Computed values

- PtSn4 (Ccce): LDA calculated density 9.684 g/cm³, average nearest-neighbor distance 2.772 Å, lattice parameter along the a axis 6.382 Å, lattice parameter b 11.35 Å, lattice constant c 6.343 Å, mean distance between the platinum site and the 8 closest atoms 2.774 Å; vs expt.: a = 6.419 Å (298 K, Bond X-ray diffractometry, on the paper's own axes)